Formula; Space group; System; Functional; Remark; Result; experiment
Mn3WO6; R-3; -1.5% [11-20] uniaxial strain; GGA-PBEsol; not the ground state; "maximum local spin moment 4.365 μB; strain energy 1.088 meV/atom; tension-positive uniaxial stress -1.798 GPa"; unstrained Mn3WO6 (Ni3TeO6-type, R3): ordered moment = 4.4 μB (for Mn, 5 K, neutron powder diffraction)
Pt3CoCu6Al2; Cm; -; GGA-PBEsol; -; calculated band gap 0.00 eV; -
Pb5ZnSe6; C2/m; -; r²SCAN; -; average volume per atom 27.8 Å3/atom; -
C27H22N2O; P-1; at 1 GPa; TASK; -; harmonic average of the effective mass of holes over crystal directions 2.388 m_0; -